Simulation summary

Q: What does DFT-HSE06 give for Al4Ir5Mo2Ru in I4/mmm (uniaxially strained by +1.6% along [100])?
A: The volume is 13.7 Å³ per atom.

Q: What does PET-OMAD-S (machine-learned potential) give for SrSnS2 in Cm?
A: The volume is 25.6 Å³ per atom.

Q: What does rev-vdW-DF2 give for CSe2W2 in R-3m?
A: The volume is 17.1 Å³ per atom.

Q: What does PET-OMat-S (machine-learned potential) give for AlGaN2 in I-42d (under biaxial strain of -1.5% in the (001) plane)?
A: The volume is 11.0 Å³ per atom.

Task: estimate the optPBE-vdW result for CrCuO2 in Cmcm (uniaxially strained by +1.5% along [100]).
Answer: volume 11.2 Å³ per atom
Experiment gives unstrained CrCuO2 (R-3m) a volume of 10.91 Å³/atom (diffraction).

Task: estimate the r2SCAN+SOC result for BrF3N4Th4 in I4mm.
Answer: volume 17.8 Å³ per atom

Task: estimate the DFT (LDA) result for GeLuTi in P4/nmm.
Answer: volume 18.8 Å³ per atom

Task: estimate the DFT-r2SCAN result for Al3CN2Ti6 in C2/m.
Answer: volume 13.4 Å³ per atom

Task: estimate the DFT (LDA) result for 1T-SnSe2 in P-3m1.
Answer: volume 25.0 Å³ per atom
As measured, it has a volume of 25.73 Å³/atom (diffraction).

Task: estimate the PET-OMat-S+D3(BJ) (machine-learned potential) result for BiSbSe3 in R3m (under 3 GPa pressure).
Answer: volume 25.7 Å³ per atom

Q: What does DFT (LDA) give for AlBa2NbO6 in Fm-3m?
A: The volume is 12.3 Å³ per atom.

Task: estimate the DFT-r2SCAN result for CdCl3FKRb in Imm2.
Answer: volume 26.8 Å³ per atom